| compound | symmetry | system | theory | remark | result | measured |
|---|---|---|---|---|---|---|
| 3R-CaSi2 | R-3m | +2.4% biaxial strain in the (0001) plane | r²SCAN | - | cell volume per atom 23.3 Å^3/atom | unstrained CaSi2 (P-3m1): volume 22.25 Å³/atom (diffraction) |
| ZrO2 | P42/nmc | +0.75% biaxial strain in the (110) plane | GW (G₀W₀@PBE) | - | calculated VBM–CBM gap 5.48 eV | unstrained ZrO2 (tetragonal, P42/nmc): band gap 5.8 eV |
| ordered W$_{0.5}$Mo$_{0.5}$N | P$\bar{3}$m1 | -1% (10$\bar{1}$0) biaxial strain | MACE-MPA-0 (machine-learned potential) | - | energy difference ΔE with respect to the unstrained lattice 5.264 meV/atom; average in-plane stress (tensile positive) -8.529 GPa | - |
| Cd$_4$SnSe$_4$Te | R3m | - | LDA | - | density of states within about 0.2 eV of the Fermi energy 0.149 states/eV per atom | - |
| SnGeHf$_2$O$_6$ | - | 2D sheet, both in-plane lattice constants changed by +1.5% | r²SCAN | doubtful | E$_{vac}$ − E$_{CBM}$ 2.63 eV | - |
| B2 FeRh | Pm-3m | -4.5% biaxial strain in the (001) plane | PBE | - | total magnetic moment per atom 2.03 Bohr magnetons per atom | unstrained FeRh (CsCl-type, Pm-3m): saturation moment per atom 1.85 μB (polycrystal, 52.0 at.% Rh; high-temperature ferromagnetic phase, extrapolated to 0 K, magnetization) |
| In4Te2SeS | P3m1 | -4.5% biaxial strain in the (0001) plane, other dimensions held | PBE+D3(BJ) | - | average nearest-neighbor distance 2.683 Å; smallest first-neighbour distance of sulfur 2.553 Å; largest S–ligand distance in the first coordination shell 2.553 Å | - |
| InGaAlAs3 | Imm2 | - | r²SCAN | - | calculated min. direct gap 0.726 eV | - |
| PbMg$_3$Se$_2$Te$_2$ | R3m | - | PBE | - | mass density 5.561 g cm⁻³; average nearest-neighbor distance 2.890 Å; lattice parameter along the a axis 4.161 Å; c-axis length 41.43 Å; average Mg-site bond length (6 nearest neighbors) 2.898 Å | - |
| Fe$_2$Pt$_3$Pd$_3$ | P$\bar{4}$m2 | - | PET-OMat-S (machine-learned potential) | - | min. optical phonon freq. at Γ (imag. as negative) 80.88 cm^-1 | - |
| SnGeSiCO$_8$ | Imm2 | - | PBEsol | - | E$_{form}$ -1.58 eV per atom | - |
| DyMn$_6$Sn$_4$Ge$_2$ | P6/mmm | - | PBE | - | lattice parameter along the a axis 5.344 Å; c-axis length 8.714 Å | - |
| GeBiTe$_2$ | C2/m | - | PET-OMAD-S (machine-learned potential) | doubtful: it relaxed to a cell whose proportions differ from the given one's by over 8% | cell volume per atom 29.2 Å^3/atom | - |
| SrCaHfTiO$_6$ | F$\bar{4}$3m | - | SevenNet-l3i5 (machine-learned potential) | - | E$_{form}$ -3.20 eV per atom | - |
| rhombohedral Al4C3 | R-3m | +3% uniaxial strain along [0001], other dimensions held | PBEsol | - | energy difference ΔE with respect to the unstrained lattice 11.12 meV/atom; tension-positive uniaxial stress 10.01 GPa | - |
| Ruddlesden–Popper Li$_2$SrTa$_2$O$_7$ | I4/mmm | - | MACE-MPA-0+D3(BJ) (machine-learned potential) | - | cell volume per atom 12.0 Å^3/atom | volume 11.83 Å³/atom (diffraction) |